Calculated properties

At the DFT-PBE level, TlGaSSe [P4/mmm] shows a lowest Γ-point phonon frequency excluding acoustic modes (imaginary reported as negative) of -121.5 cm⁻¹.

At the DFT-PBE level, ordered Sn0.5Ge0.5 [I-4m2, tetragonal] shows a DOS within ~0.2 eV of EF of 0.467 states/eV per atom and an average Fermi velocity of 11.99 10⁵ m/s.

At the PW91 level, orthorhombic indium monosulfide shows a computed band gap Eg of 0.89 eV. Experiment gives it a band gap of 2.07 eV (β, orthorhombic, indirect).

According to DFT-r2SCAN, ordered Al0.25Ga0.75N [P3m1, trigonal] (-2.25% strain applied along the [11-20] axis) has a computed band gap Eg of 2.73 eV. Experimentally, Al0.25Ga0.75N (alloy, amorphous) has an optical gap of 4.1 eV (film, from transmission cutoff near 300 nm, UV-visible transmission).

At the DFT-PBE level, LuAlO3 [R3m] (-1% biaxial strain in the (0001) plane) shows an atomic volume of 11.6 A^3/atom.

At the DFT-PBE level, Mn2NH [R-3m, rhombohedral] shows a total magnetic moment per atom of 0.92 μ_B/atom.

At the DFT-PBEsol level, ZnCdSiO4 [Pmma, orthorhombic] (remark: doubtful: it includes the strain energy of another functional's geometry) shows a formation energy of -1.79 eV/atom.

According to mBJ, Al2BiLaO6 [I-42m, tetragonal] has a computed band gap Eg of 3.48 eV.

According to DFT-PBE, spinel cadmium chromium sulfide [Fd-3m, cubic] (+1% biaxial strain parallel to (001)) (remark: without LO-TO splitting) has an ω_max(Γ) of 363 cm⁻¹. In the lab, unstrained CdCr2S4 (cubic spinel, Fd-3m) shows a highest zone-centre phonon of 396 cm⁻¹ (single crystal, Raman scattering).

According to DFT-PBE, PtPdGe [Pm, monoclinic] (-1.6% biaxial strain parallel to (010)) has an atomic volume of 15.5 A^3/atom.

According to PBE+D3(BJ), AgO4I [I-42m, tetragonal] (+2% biaxial strain parallel to (001)) (remark: without LO-TO splitting) has an ω_max(Γ) of 762 cm⁻¹.

At the PBE+D3(BJ) level, ordered SnS0.75Se1.25 [Cm, monoclinic] (Cm ordering, 50% unlike pairs) shows an atomic volume of 24.5 A^3/atom.

At the DFT (LDA) level, Al8Cu3Rh [C2, monoclinic] (-2.4% biaxial strain parallel to (001)) shows a DOS within ~0.4 eV of EF of 0.339 states/eV per atom, a strain energy Es of 6.877 meV/atom and a direction-averaged in-plane stress σip (positive for tension) of -3.427 GPa.

According to WC, hcp iridium has a DOS within ~0.2 eV of EF of 1.206 states/eV per atom and an average Fermi velocity of 5.199 10⁵ m/s.

According to PET-OMat-S (machine-learned potential), cubic Laves phase Pt2Gd has an atomic volume of 19.2 A^3/atom. As measured, Pt2Gd (Fd-3m) has a volume of 18.54 Å³/atom (diffraction).

According to DFT-r2SCAN, V3B4 [Immm, orthorhombic] has a DOS within ~0.2 eV of EF of 0.384 states/eV per atom.

At the rev-vdW-DF2 level, Sn3Si2C3 [P3m1, trigonal] (same cell size and shape as Ge3Si2C3) shows a DOS within ~0.2 eV of EF of 0.242 states/eV per atom.

At the DFT-PBE level, MoNaS3 [Pm-3m, cubic] (at 3 GPa) shows an atomic volume of 20.6 A^3/atom.

At the MACE-MPA-0+D3(BJ) (machine-learned potential) level, Mo4SSeTe6 [Pm, monoclinic] (+1% strain applied along the [010] axis) shows a strain energy Es of 0.650 meV/atom and a stress along the uniaxial loading direction (positive for tension) of 0.887 GPa.

At the r2SCAN+rVV10 level, ReW2TaSe8 [Pmm2, orthorhombic] (+1.6% strain applied along the [001] axis) shows a DOS within ~0.4 eV of EF of 0.327 states/eV per atom, a spin polarization near EF of 12.01 % and a largest local magnetic moment (spin contribution) of 0.434 Bohr magnetons.

According to rev-vdW-DF2, WMoS4 [P-6m2] (remark: doubtful: it includes the strain energy of another functional's geometry) has a formation energy of -1.00 eV/atom.

At the DFT-PBEsol level, Al2In2AsSb3 [Pmm2, orthorhombic] (+1.6% biaxial strain parallel to (100)) (remark: without LO-TO splitting) shows an ω_max(Γ) of 316 cm⁻¹.

At the DFT-r2SCAN level, ordered Sn0.5Ge0.5Te [R-3m, rhombohedral] (+0.8% biaxial strain parallel to (0001)) shows a perpendicular strain ε⊥ along the (0001) normal of -0.641 %.

According to DFT-PBEsol, KNaSe [F-43m] has a computed lowest direct bandgap of 2.067 eV.

According to PET-OMat-S (machine-learned potential), Ni2NBr [P3m1, trigonal] (remark: without LO-TO splitting) has an ω_max(Γ) of 678 cm⁻¹.

At the DFT-PBE level, ordered CoGe0.25Si0.75 [R3, rhombohedral] (under +3.38% shear between [11-20] and [0001]) shows a strain energy Es of 4.052 meV/atom and a τ of 3.395 GPa.

According to DFT-PBEsol, Mg3CdZn2S6 [P3m1] (on the lattice of Mg3CdZn2Se6) has a conduction-band effective mass of 0.17 m₀.

According to HSE06@PBE, monoclinic gallium(III) sulfide [Cc, monoclinic] has a computed band gap Eg of 2.71 eV. Measurements on it find a band gap of 2.8 eV.

According to DFT-PBEsol, cubic germanium selenide has a speed of sound (longitudinal, polycrystalline) of 4.786 km s⁻¹, a polycrystalline transverse sound velocity of 2.922 km s⁻¹ and a ΘD (elastic) of 345.9 K.

At the DFT-PBE level, VTi3O8 [P-4m2, tetragonal] (+3% strain applied along the [001] axis) shows an atomic volume of 11.7 A^3/atom.

According to PET-OMat-S (machine-learned potential), NaFeO2 (sodium ferrite) [C2/m, monoclinic] (+1.5% (001) biaxial strain, out-of-plane dimension fixed) has a strain energy Es of 4.927 meV/atom and a direction-averaged in-plane stress σip (positive for tension) of 4.619 GPa.

According to revTPSS, MnAs (manganese arsenide) [P6_3/mmc, hexagonal] has a computed band gap Eg of 0.00 eV. In experiments on MnAs (P63/mmc), the band gap is 0 eV (a metal, no gap).